Calculated properties

We ran r²SCAN on AlB2-type NbB2 (ε_[11-20] = -2%, uniaxial) (remark: without LO-TO splitting) and found that its highest zone-center phonon is 847 cm⁻¹.

Measurements on unstrained KNbO3 (R3m) find a highest zone-centre phonon of 600 cm⁻¹ (A1(TO) frequency). When rhombohedral KNbO3 (R3m) (ε_[0001] = -0.5%, uniaxial) is calculated with PBEsol (remark: without LO-TO splitting), the highest zone-center phonon is 562 cm⁻¹.

As measured, SiO2 (rutile (stishovite), P42/mnm) at ambient pressure has a highest zone-centre phonon of 967 cm⁻¹ (Raman scattering). We ran PBEsol on beta-cristobalite SiO2 (I-42d) (4 GPa) (remark: without LO-TO splitting) and found that its highest zone-center phonon is 1059 cm⁻¹.

As measured, Li2O (Fm-3m) has a highest zone-centre phonon of 520 cm⁻¹ (antifluorite, powder, Raman spectroscopy). When Li2O (Fm-3m) is calculated with PBEsol (remark: without LO-TO splitting), the highest zone-center phonon is 539 cm⁻¹.

We ran PBEsol on layered hexagonal MgMoN2 (remark: without LO-TO splitting) and found that its highest zone-center phonon is 781 cm⁻¹.

Experimentally, BN (hexagonal layered (h-BN), P63/mmc) has a highest zone-centre phonon of 1365 cm⁻¹ (powder, Raman spectroscopy). When hexagonal BN (P-6m2) is calculated with rev-vdW-DF2 (remark: without LO-TO splitting), the highest zone-center phonon is 1350 cm⁻¹.

We ran PBEsol on orthorhombic intermetallic SrPd (Cmcm) (remark: without LO-TO splitting) and found that its highest zone-center phonon is 153 cm⁻¹.

We ran PET-OMAD-S (machine-learned potential) on tetragonal AgAlSi (silver aluminum silicide) (P4/nmm) (remark: without LO-TO splitting) and found that its highest zone-center phonon is 373 cm⁻¹.